Computed values

compound, symmetry, theory, result
Na4PdS3, #71, DFT-HSE06, computed least direct gap 2.14 eV
Th(BH4)4, #97, r²SCAN+rVV10, computed band gap 4.0 eV
MgV2O6, #12, DFT-r2SCAN, volume 26 Å³/atom
double perovskite La2FeCrO6, #14, r²SCAN+U, largest atomic moment 3.97 μB; magnetisation 0.19 T; lead of parallel spins over the best other order -24 meV per magnetic atom
PI5, P63/mmc, HSE06+D3, computed band gap 0.0 eV
Sm2Mg3Cd, P-3m1, "the Hubbard-I limit (on PBEsol, with multiplets scaled to measurement)", height of the empty 4f level above the Fermi level 0.65 eV; valence of the lanthanide in the Hubbard-I limit 3
TiV2C3, #164, DFT-r2SCAN, shear modulus 219 GPa; Young's modulus 529 GPa
Ca3Sc2C7, #139, DFT-HSE06, computed least direct gap 0.63 eV